1. trigonal HfSi2CGe2 (P3m1): SevenNet-l3i5 (machine-learned potential) V/N 17.1 Å³/atom
2. hexagonal AuCoAs (P-62m): SevenNet-0 (machine-learned potential) (remark: doubtful: it relaxed to a cell whose proportions differ from the given one's by over 8%; without LO-TO splitting) highest-frequency Γ mode without LO–TO splitting 211 1/cm
3. rhombohedral Ta5W2C7 (R-3m), at 10 GPa: DFT (r2SCAN) ΔV/V_0 -2.673 %
4. orthorhombic EuZnSiSe4 (Ama2), +1% biaxial strain in the (010) plane: DFT (LDA) cell length a 10.53 Å, b 6.072 Å, c lattice constant 10.48 Å, ρ 5.560 g/cm3, ⟨d_NN⟩ 2.423 Å, min. Si–1NN distance 2.291 Å
5. trigonal Co10NiCu (P3m1): DFT (r2SCAN) total magnetic moment per atom 1.53 Bohr magnetons per atom
6. orthorhombic barium plumbate, +1% uniaxial strain along [100]: GLLB-SC m_e* 0.40 m0
7. Zn3InGaO6 (R3m), +1.2% uniaxial strain along [1-100]: PET-OMat-S+D3(BJ) (machine-learned potential) total energy per atom referenced to zero strain 0.731 meV/atom, uniaxial stress (+ tensile, − compressive) 1.651 GPa
8. tetragonal ordered Ba0.5Sr0.5HfO3 (P4/mmm), -0.8% biaxial strain in the (001) plane: vdW-DF-cx calculated lowest direct band-gap energy E_dir 3.834 eV
9. rhombohedral ordered In0.6Ga0.4P0.8As0.2 (R3m), at 4 GPa: PBE+D3 V/N 23.4 Å³/atom
10. beta-cristobalite silicon dioxide (Fd-3m): DFT (PBEsol) (remark: doubtful) reciprocal of the direction-averaged inverse hole effective mass 1.542 m0
11. orthorhombic PZO (Amm2), -1% biaxial strain in the (001) plane: vdW-DF m_e* 0.37 m0
12. Cr3Sn2O9 (Cc): DFT (r2SCAN) largest single-site spin moment (m_max) 2.880 μB
13. tetragonal PbSnSeTe (P4/mmm), -3% biaxial strain in the (001) plane, other dimensions held: DFT (PBEsol) ⟨d_NN⟩ 3.021 Å, min. Sn–1NN distance 3.021 Å, longest Sn bond length in the first coordination shell 3.099 Å
14. monoclinic Pd2HgNiO4 (C2/m): MACE-MPA-0 (machine-learned potential) (remark: without LO-TO splitting) highest-frequency Γ mode without LO–TO splitting 558 1/cm
15. cubic ordered Y3In0.5Ga0.5C (Fm-3m): PET-MAD-S 1.6 (machine-learned potential) polycrystalline longitudinal elastic wave velocity v_l 5.706 km/s, polycrystalline transverse sound velocity 3.461 km/s, elastic Debye temperature θ_D 399.0 K
16. trigonal NiCu9Al2 (P-3m1), at 2.5 GPa: DFT (PBEsol) electronic DOS in a window of about ±0.4 eV centered on the Fermi energy 0.368 states/eV per atom
17. trigonal Ta2Ge (P-3m1): MACE-MPA-0 (machine-learned potential) V/N 17.8 Å³/atom
18. Hf2Zr3O10 (R-3m), -1% uniaxial strain along [0001]: DFT (PBE) m_e* 0.93 m0
19. tetragonal nickel(II) chloride (P42nm): DFT (LDA) calculated band-gap energy 0.00 eV; vs observed: NiCl2 (phase not stated): band gap 4.7 eV (charge-transfer gap)
20. orthorhombic FeNiB2 (Pmn21), +1.5% uniaxial strain along [100]: CHGNet 0.3.0 (machine-learned potential) total energy per atom referenced to zero strain 0.814 meV/atom, uniaxial stress (+ tensile, − compressive) 2.062 GPa
21. rhombohedral cadmium metastannate (R32): MACE-MPA-0+D3(BJ) (machine-learned potential) elastic constant C44 48.61 GPa, Poisson's ratio from the Hill-averaged bulk and shear moduli 0.350, polycrystalline longitudinal elastic wave velocity v_l 5.472 km/s, polycrystalline transverse sound velocity 2.630 km/s, elastic Debye temperature θ_D 373.5 K; vs observed: CdSnO3 (perovskite structure, Pnma): longitudinal speed of sound 6.33 km/s (polycrystal), transverse speed of sound 3.38 km/s (polycrystal)
22. TiSeTe, sheet: HSEsol (remark: doubtful: this k-mesh is coarse for a metal) work function 4.81 eV
23. tetragonal Zn3STe2 (I4/mmm): DFT (PBEsol) ΔH_f -0.24 eV/atom
24. delta-tungsten mononitride (P-6m2), +2.4% uniaxial strain along [1-100]: DFT (LDA) V/N 10.0 Å³/atom; vs observed: unstrained WN (P-6m2): volume 10.23 Å³/atom (diffraction)